Calculated properties

compound; symmetry; case; theory; result; measured
Fe₃Co₄; R3̄m; substitutional copper impurity at the cobalt site (site 2 of 2), site fraction 1/16; HISS; "N(E) within ~0.4 eV of EF 0.198 states/eV per atom; spin polarization near the Fermi level -9.70 %; net μ_spin per cell 63.72 Bohr magnetons; maximum atom-resolved spin moment 3.346 Bohr magnetons"; -
Ru₂RhAl₃; P4/mmm; neutral ruthenium-site vacancy, periodic cell with 24 atoms; DFT-HSE06; N(E) within ~0.4 eV of EF 0.317 states/eV per atom; -
trirutile WV₂O₆; -; -; DFT (LDA); "N(E) within ~0.4 eV of EF 0.613 states/eV per atom; spin polarization near the Fermi level 52.21 %; maximum atom-resolved spin moment 1.618 Bohr magnetons"; ordered moment = 0.9 μB (for V, neutron powder diffraction)
MoSi2-type Cr₂Al; -; substitutional nickel impurity at the chromium site, site fraction 1/18; optB88-vdW; N(E) within ~0.4 eV of EF 0.733 states/eV per atom; -
L12 TiRh₃; -; -; r2SCAN+rVV10; N(E) within ~0.4 eV of EF 0.831 states/eV per atom; -
PdAu₂Al₆; C2/m; -; DFT-PBEsol; N(E) within ~0.4 eV of EF 0.329 states/eV per atom; -
Ni₃₁Si₁₂; P321; neutral nickel-site vacancy (site 8 of 8), periodic cell with 43 atoms; LAK; N(E) within ~0.4 eV of EF 0.673 states/eV per atom; -
NbWS₂Se₂; Cm; substitutional phosphorus impurity at the sulfur site (site 3 of 4), site fraction 1/8; OFR2; N(E) within ~0.4 eV of EF 0.457 states/eV per atom; -